Computed values

Task: estimate the r²SCAN result for the (110) surface of MgTiAgTl [F-43m] (4.8 Å film).
Answer: total density of states (TDOS) at E_F 0.653 states/eV per atom

Q: What does optB86b-vdW give for the (110) facet of WGeSi [No. 107] (13.9 Å film)?
A: The total density of states (TDOS) at E_F is 0.624 states/eV per atom.

Task: estimate the GGA-PBE result for the (100) surface of PtCdPb [P4/nmm] (11.8 Å film) (remark: doubtful: the k-mesh, or the interpolation on it, may be too coarse).
Answer: total density of states (TDOS) at E_F 0.537 states/eV per atom

Task: estimate the GGA-PBE result for the (010) surface of TaTiSi2 [Pmc21] (14.9 Å film) (remark: doubtful).
Answer: total density of states (TDOS) at E_F 0.519 states/eV per atom

Task: estimate the vdW-DF-cx result for the (100) surface of AgSi4 [Fmmm] (9.8 Å film) (remark: doubtful).
Answer: total density of states (TDOS) at E_F 0.274 states/eV per atom

Task: estimate the GGA-PBE result for VCoCu [Imm2].
Answer: total density of states (TDOS) at E_F 0.714 states/eV per atom and ⟨v_F⟩ 3.364 10⁵ m/s

Task: estimate the LDA result for the (001) facet of TiWO4 [No. 113] (11.6 Å film).
Answer: total density of states (TDOS) at E_F 0.463 states/eV per atom

Q: What does GGA-PBEsol give for the (010) facet of Pt2GeSi [No. 11] (5.5 Å film) (remark: doubtful)?
A: The total density of states (TDOS) at E_F is 0.444 states/eV per atom.

Q: What does GGA-PBEsol give for the (111) facet of face-centered cubic cobalt (14.2 Å film)?
A: The total density of states (TDOS) at E_F is 1.254 states/eV per atom, the spin polarization near the Fermi level is -74.37 % and the largest local spin magnetic moment μ_spin is 1.780 μ_B.

Task: estimate the GGA-PBE result for the (100) surface of CoB [Pnma] (10.2 Å film).
Answer: total density of states (TDOS) at E_F 0.418 states/eV per atom

Q: What does LDA give for the (0001) surface of Mn3Pt [P63/mmc] (5.9 Å film) (remark: doubtful)?
A: The total density of states (TDOS) at E_F is 1.540 states/eV per atom.

Q: What does LDA give for the (110) facet of fcc silver (10.0 Å film)?
A: The total density of states (TDOS) at E_F is 0.243 states/eV per atom.

Q: What does r²SCAN give for FeO (iron(II) oxide) [No. 131] (remark: not the ground state)?
A: The total density of states (TDOS) at E_F is 0.505 states/eV per atom, the ⟨v_F⟩ is 2.542 10⁵ m/s, the spin polarization near the Fermi level is -66.37 % and the largest local spin magnetic moment μ_spin is 3.303 μ_B.
Experimentally, FeO (Fm-3m) has an ordered moment of 4.03 μB (for Fe, for the composition Fe₀.₉₉O, at 8 K, by neutron diffraction, on a powder).

Task: estimate the GGA-PBEsol result for RuCoGa2 [No. 123].
Answer: total density of states (TDOS) at E_F 0.534 states/eV per atom and ⟨v_F⟩ 3.762 10⁵ m/s

Task: estimate the r²SCAN result for the (010) facet of RhCo [No. 38] (3.7 Å film) (remark: doubtful).
Answer: total density of states (TDOS) at E_F 0.994 states/eV per atom

Task: estimate the GGA-PBE result for the (11-20) facet of WC-type molybdenum mononitride (4.3 Å film) (remark: doubtful).
Answer: total density of states (TDOS) at E_F 0.904 states/eV per atom

Q: What does GGA-PBEsol give for SnCuO2 [P4mm] (remark: doubtful)?
A: The total density of states (TDOS) at E_F is 0.452 states/eV per atom and the ⟨v_F⟩ is 3.248 10⁵ m/s.

Task: estimate the GGA-PBE result for the (001) facet of NiCr2Te4 [No. 12] (11.9 Å film).
Answer: total density of states (TDOS) at E_F 0.902 states/eV per atom, spin polarization near the Fermi level 15.54 % and largest local spin magnetic moment μ_spin 3.062 μ_B

Task: estimate the revPBE result for the (11-20) facet of TaMoCN [No. 156] (5.9 Å film) (remark: doubtful).
Answer: total density of states (TDOS) at E_F 0.374 states/eV per atom

Task: estimate the LDA result for the (001) surface of Co3Se4 [C2/m] (10.6 Å film).
Answer: total density of states (TDOS) at E_F 0.971 states/eV per atom and largest local spin magnetic moment μ_spin 0.006 μ_B

Task: estimate the GGA-PBEsol result for the (111) facet of RuAg2 [No. 225] (3.6 Å film).
Answer: total density of states (TDOS) at E_F 0.863 states/eV per atom, spin polarization near the Fermi level -78.68 % and largest local spin magnetic moment μ_spin 1.812 μ_B

Q: What does GGA-PBE give for a (001) thin film of TiAl2 (about 12 Å thick, with Pt for the outermost Al)?
A: The total density of states (TDOS) at E_F is 0.668 states/eV per atom.

Task: estimate the GGA-PBEsol result for the (010) facet of HfMoP2 [No. 44] (5.1 Å film).
Answer: total density of states (TDOS) at E_F 0.788 states/eV per atom

Q: What does GGA-PBEsol give for TiCrSe2 [No. 164]?
A: The total density of states (TDOS) at E_F is 0.846 states/eV per atom, the ⟨v_F⟩ is 2.810 10⁵ m/s, the spin polarization near the Fermi level is -12.47 % and the largest local spin magnetic moment μ_spin is 2.865 μ_B.

Task: estimate the GGA-PBEsol result for δ-tungsten mononitride [No. 187].
Answer: total density of states (TDOS) at E_F 0.506 states/eV per atom and ⟨v_F⟩ 7.104 10⁵ m/s

Task: estimate the GGA-PBEsol result for a (001) film of W2Re (about 13 Å thick ({110} on the underlying cubic axes), with V for the outermost W).
Answer: total density of states (TDOS) at E_F 0.841 states/eV per atom

Q: What does GGA-PBE give for the (100) facet of Ni2GaAs [No. 31] (10.4 Å film)?
A: The total density of states (TDOS) at E_F is 0.492 states/eV per atom.

Q: What does GGA-PBE give for the (010) surface of Ni2GeSi [Pmc21] (16.9 Å film)?
A: The total density of states (TDOS) at E_F is 0.463 states/eV per atom.

Q: What does WC give for TaSe2 (tantalum diselenide) [No. 194]?
A: The total density of states (TDOS) at E_F is 0.932 states/eV per atom.

Q: What does GGA-PBE give for a 2D sheet of 1T-platinum diselenide (3 layers)?
A: The total density of states (TDOS) at E_F is 0.162 states/eV per atom.

Q: What does GGA-PBEsol give for the (001) facet of fcc iron [No. 225] (3.5 Å film) (remark: not the ground state)?
A: The total density of states (TDOS) at E_F is 0.829 states/eV per atom, the spin polarization near the Fermi level is -35.20 % and the largest local spin magnetic moment μ_spin is 2.752 μ_B.

Q: What does WC give for the (10-10) facet of MgPb [No. 166] (9.3 Å film) (remark: doubtful)?
A: The total density of states (TDOS) at E_F is 0.371 states/eV per atom.